Calculated properties

[r²SCAN] cubic AcB6 in Im-3m, no. 229: volume per atom = 10 A^3/atom
[r2SCAN+rVV10] orthorhombic SrHgGeSe4 in Ama2, no. 40: volume per atom = 28 A^3/atom [measured: volume 27.61 Å³/atom (293 K, diffraction)]
[r²SCAN] RbBH4 in F-43m: volume per atom = 16 A^3/atom
[r2SCAN+rVV10] cubic perovskite CsCaF3 in Pm-3m: volume per atom = 18 A^3/atom
[r2SCAN+rVV10] HgI4 in C2/c, no spin: volume per atom = 42 A^3/atom
[r²SCAN] CuAl2-type Zr2Ni: volume per atom = 18 A^3/atom [measured: volume 18.32 Å³/atom (diffraction)]
[HSE06+D3] rhombohedral HfSe2 in R-3m, no. 166: volume per atom = 24 A^3/atom
[r2SCAN+rVV10] NaLi4I5 in Cmc21: volume per atom = 34 A^3/atom
[r²SCAN] rhombohedral NaInO2 in R-3m, no. 166: volume per atom = 12 A^3/atom
[GGA-PBEsol] rhombohedral ScTiN2 in R-3m, no. 166: volume per atom = 10 A^3/atom
[r2SCAN+rVV10] orthorhombic RbLiHfSe3 in Cmcm, no. 63: volume per atom = 25 A^3/atom
[r²SCAN] trigonal Cs4PdPb2H8 in P-3m1, no. 164: volume per atom = 26 A^3/atom
[r2SCANh] triclinic In3Al3Si5O16 in P1, no. 1: volume per atom = 16 A^3/atom
[GGA-PBE] Pd2TeI2 in P-6m2: volume per atom = 31 A^3/atom
[r²SCAN] cubic Mg7Ge4 in P-43m, no. 215: volume per atom = 23 A^3/atom
[r²SCAN] trigonal Co2UO6 in P-31m, no. 162: volume per atom = 10 A^3/atom
[r²SCAN] tetragonal LiCu3Be2 in P4/mmm, no. 123: volume per atom = 11 A^3/atom
[r2SCAN+rVV10] monoclinic Sr3InGeN2 in P21/m, no. 11: volume per atom = 24 A^3/atom
[r²SCAN] monoclinic NiCr2S4 in C2/m, no. 12: volume per atom = 16 A^3/atom
[r²SCAN] La3PdN in Pnma: volume per atom = 25 A^3/atom
[r2SCAN+rVV10] orthorhombic TlPbLaCl6 in Imm2, no. 44: volume per atom = 29 A^3/atom
[r²SCAN] NaNbMoO6 in P1: volume per atom = 13 A^3/atom
[r²SCAN] tetragonal ZnBr2O4 in I-42d, no. 122: volume per atom = 17 A^3/atom
[r²SCAN] tetragonal Tl4HgI4Br2 in P4/mnc, no. 128: volume per atom = 37 A^3/atom